Computed values

ZrTiO4 [C2/m]; HSE; calculated min. direct gap: 4.486 eV; vs experiment: ZrTiO4 (alloy, Pbcn): band gap = 3.65 eV (diffuse reflectance at room temperature)
Pd4HfMg3 [P4/mmm, #123], (110) slab, 4.6-Å-thick slab; r²SCAN; E_vac − EF: 3.91 eV